Benchmark for C4H6N4 (C2/c)

Volume
- calculated, r²SCAN+rVV10: 8.42 Å³/atom
- lab: 8.98 Å³/atom (153 K, diffraction)